First-principles data

Ni2Ta [Fd-3m, No. 227]; PBEsol+DMFT; largest persistent d-electron local moment in the paramagnet 0.101 Bohr magnetons; largest instantaneous d-shell magnetic moment 1.060 Bohr magnetons; ratio of the quasiparticle effective mass to the band mass 1.202
Mo2W2TaC5 [P3m1, No. 156]; LDA; average DOS within approximately ±0.2 eV of the Fermi level 0.285 states/eV per atom
Ti6O [P-31m, No. 162], +1.2% axial strain in the [0001] direction; r2SCAN-L; average DOS within approximately ±0.2 eV of the Fermi level 0.764 states/eV per atom; strain energy 1.576 meV atom⁻¹; tension-positive uniaxial stress 2.796 GPa
2H-SiC, -4.5% axial strain along [0001] at fixed cross-section; HSE; calculated band-gap energy 3.22 eV [experiment: unstrained SiC (P63mc): band gap = 3.33 eV (optical)]
GaCuYMg [F-43m, No. 216]; HSE; heat of formation -0.41 eV per atom
N3SO2F [Cc], at 1 GPa; HSE03; calculated band-gap energy 5.78 eV
hexagonal close-packed Ru, +1.5% axial strain in the [0001] direction; r²SCAN; mean transverse strain ε_trans -0.325 %
RbKGeAs2 [Ima2, No. 46]; r²SCAN; heat of formation -0.52 eV per atom
CaY2Zn2Au [I4mm]; r²SCAN; volume per atom 23.2 Å3/atom
GeSi2 [P-3m1, No. 164], ε_biax = +3% in the (0001) plane, all other strains zero; PET-OMat-S (machine-learned potential); strain energy 22.37 meV atom⁻¹; mean in-plane stress σ∥ (positive = tensile) 5.271 GPa
LuLaZnSiO6 [R3, No. 146]; r²SCAN; calculated band-gap energy 5.10 eV
ordered Zn0.5Cd0.5Te [Pmc21, No. 26]; LDA; heat of formation -0.38 eV per atom
GaPd8 [I4/mmm, No. 139]; HSE12; volume per atom 14.8 Å3/atom
IrSrRbH6 [F-43m, No. 216]; SevenNet-l3i5 (machine-learned potential); incompressibility 36 GPa
AgTi [Pmma, No. 51]; HSE (remark: without LO-TO splitting); top zone-centre optical mode 218 cm⁻¹
ordered Cd0.25Hg0.25Zn0.5Te [P-42m, No. 111]; vdW-DF-cx; volume per atom 32.1 Å3/atom
Sr3AlPO3 [P63/mmc]; GGA-PBEsol; volume per atom 21.1 Å3/atom
Ni2Al3 [Immm, No. 71], biaxial ε∥ = -1%, (100) plane; BEEF-vdW; volume per atom 13.3 Å3/atom
Sn6STe5 [P-3m1, No. 164], biaxial ε∥ = -4.5%, (10-10) plane; PET-OMat-S (machine-learned potential) (remark: without LO-TO splitting); top zone-centre optical mode 185 cm⁻¹
zircon-type VScO4, P = 6 GPa; rev-vdW-DF2; volume per atom 11.4 Å3/atom [experiment: VScO4 (I41/amd) at ambient pressure: volume = 11.72 Å³/atom (diffraction)]
BaS [R3m], on the lattice of SrS; r²SCAN; calculated band-gap energy 2.37 eV [experiment: unstrained BaS (NaCl structure, Fm-3m): band gap = 3.81 eV (2 K, indirect, X-Gamma)]
PtRuMoTa [Pmmm, No. 47]; GGA-PBEsol; aggregate shear-wave velocity VS 2.970 km s⁻¹; Debye temperature from elastic constants 399.2 K
I8BrCl3 [P1, No. 1], ε_biax = -2.25% in the (100) plane, all other strains zero; HSE06+D3(BJ) (remark: without LO-TO splitting); top zone-centre optical mode 343 cm⁻¹
BaSr2Bi2 [P-3m1]; mTASK; hole eff. mass (directional harmonic avg.) 0.749 m_e
PbCdLi2Br6 [R3, No. 146]; PET-OMat-S (machine-learned potential); incompressibility 22 GPa
ordered Si0.75Ge0.25O2 [Pmmm, No. 47]; GGA-PBEsol (remark: without LO-TO splitting); top zone-centre optical mode 912 cm⁻¹
ordered Ga0.8Al0.2Sb [I-4, No. 82]; HISS; incompressibility 59 GPa
ordered In0.4Ga0.4Al0.2As [I-4m2, No. 119], biaxial ε∥ = -1.6%, (001) plane; r²SCAN; volume per atom 24.5 Å3/atom
Pd3CuAg2 [P-3m1]; r²SCAN; density ρ 10.87 g/cm3; ⟨dNN⟩ 2.668 angstrom; lattice parameter a 4.408 angstrom; unit-cell parameter c 5.433 angstrom; mean interatomic distance between copper and its 8 nearest neighbouring atoms 2.682 angstrom; mean interatomic distance between silver and its 8 nearest neighbouring atoms 2.718 angstrom
VMo2S4 [C2/m]; MACE-MPA-0 (machine-learned potential) (remark: not the ground state); heat of formation -0.77 eV per atom
ordered Hg0.4Zn0.6Se0.8Te0.2 [R3m, No. 160], P = 4 GPa; r²SCAN; volumetric change -6.161 %
Ag3Ni5 [Cmmm, No. 65]; GGA-PBEsol; speed of sound (longitudinal, polycrystalline) 5.065 km s⁻¹; aggregate shear-wave velocity VS 2.502 km s⁻¹; Debye temperature from elastic constants 358.3 K